DFT results

- Na2C2O5 in Amm2: HSE06 computed E_g 6.23 eV
- barium zinc oxysulfide (BaZnOS) in #63: HSE06 computed E_g 3.38 eV; vs measured: band gap = 3.9 eV (powder, diffuse reflectance)
- K2NiF4-type F4K2Mg: r2SCAN0 computed E_g 10.17 eV
- Cl5KPdTl2 in #123: HSE06 computed E_g 2.14 eV